Within AM05, NiCu5 (space group No. 123) is found to have a formation energy of 0.01 eV per atom.
VKCl6 (space group No. 216) was studied in MACE-MPA-0 (machine-learned potential), where its formation energy equals -1.37 eV per atom.
RhRuSrAs2 (space group No. 119) was studied in PBEsol, where its formation energy equals -0.76 eV per atom.
Within PBEsol, Au3NbSe4 (space group P-43m) is found to have a formation energy of -0.31 eV per atom.
GaAgP2Se5S (space group No. 1) was studied in rVV10, where its formation energy equals -0.20 eV per atom.
Within LDA, BaAs (space group No. 12) (remark: doubtful: it includes the strain energy of another functional's geometry) is found to have a formation energy of -1.05 eV per atom.
InCa2 (space group No. 139) was studied in optB88-vdW, where its formation energy equals -0.36 eV per atom.
Within MACE-MPA-0 (machine-learned potential), Sn2Pb2MgS5 (space group No. 44) is found to have a formation energy of -0.61 eV per atom.
D019 titanium trialuminide was studied in PBEsol, where its formation energy equals -0.33 eV per atom. In the lab, TiAl3 (I4/mmm) shows a formation enthalpy of -148 kJ/mol (at 298 K, by direct reaction calorimetry).
Within r2SCAN, HfZr3Al4 (space group Cm) is found to have a formation energy of -0.51 eV per atom.
AgLiSe (space group No. 67) was studied in rSCAN, where its formation energy equals -0.75 eV per atom.
NiRuSc2 (space group No. 123) was studied in r2SCAN+rVV10 (remark: doubtful: it includes the strain energy of another functional's geometry), where its formation energy equals -0.59 eV per atom.
tetragonal potassium azide was studied in SG4, where its formation energy equals -0.16 eV per atom. Experimentally, it has a formation enthalpy of -0.33 kcal/mol, or -0.00358 eV/atom.
Within AM05, ordered Sc0.5In0.5N (space group No. 160) (remark: doubtful: it includes the strain energy of another functional's geometry) is found to have a formation energy of -0.78 eV per atom.
Cu2Si (space group No. 166) was studied in MACE-MPA-0 (machine-learned potential), where its formation energy equals 0.03 eV per atom.
ordered In0.75Ga0.25As0.25Sb0.75 (space group No. 160) was studied in HSE06, where its formation energy equals -0.24 eV per atom.